Simulation summary

YbHgF<sub>4</sub> in P4/mmm by DFT (r2SCAN) → mercury electric field gradient (V<sub>zz</sub>) -8.72 ×10²¹ V/m², EFG asymmetry parameter η at the Hg site 0.00, abs(C<sub>Q</sub>) for Hg 81.6 MHz, position of the highest-frequency peak in the mercury NQR spectrum 40.8 MHz
Mg<sub>2</sub>Pd<sub>2</sub>Au in Cmc2<sub>1</sub> by DFT (r2SCAN) → gold electric field gradient (V<sub>zz</sub>) 8.41 ×10²¹ V/m², EFG asymmetry parameter η at the Au site 0.19, abs(C<sub>Q</sub>) for Au 111 MHz, position of the highest-frequency peak in the gold NQR spectrum 56.0 MHz
Sr<sub>2</sub>RhIrSn<sub>4</sub> in Amm2, 193Ir nuclear gamma resonance (NGR) spectrum by DFT (r2SCAN) → QS(Ir) -1.76 mm/s, iridium electric field gradient (V<sub>zz</sub>) -11.2 ×10²¹ V/m², EFG asymmetry parameter η at the Ir site 0.30
monolayer PbI<sub>2</sub> stacked on monolayer arsenene by r²SCAN+rVV10 with HSE06 band edges → conduction band offset of PbI<sub>2</sub> with respect to arsenene -0.758 eV
Sr2TaN3 in Cmc21, W on Ta's site, in the growth that favours it most by r²SCAN with HSE06 band edges (remark: further charges may be stable) → defect formation energy with E<sub>F</sub> halfway between the VBM and CBM -0.25 eV
Ag<sub>2</sub>InGaTe<sub>4</sub> in I-4 by GW (G0W0 from r²SCAN) → calculated electronic band gap 1.27 eV; vs measured: AgGa0.5In0.5Te2 (alloy, I-42d): band gap 1.16 eV (film, 295 K, optical absorption edge)
NiAuSn<sub>2</sub> in Pmmn, 197Au nuclear gamma resonance (NGR) spectrum by DFT (r2SCAN) → QS(Au) 2.66 mm/s, gold electric field gradient (V<sub>zz</sub>) 25.1 ×10²¹ V/m², EFG asymmetry parameter η at the Au site 0.08
33R-SiC, hole transport by HSE06 + SOC → 600 K Seebeck coefficient when doped to 1e+18 carriers per cubic centimeter 689 μV/K, 600 K Seebeck coefficient when doped to 1e+19 carriers per cubic centimeter 491 μV/K, 600 K Seebeck coefficient when doped to 1e+20 carriers per cubic centimeter 295 μV/K, 600 K Seebeck coefficient when doped to 1e+21 carriers per cubic centimeter 118 μV/K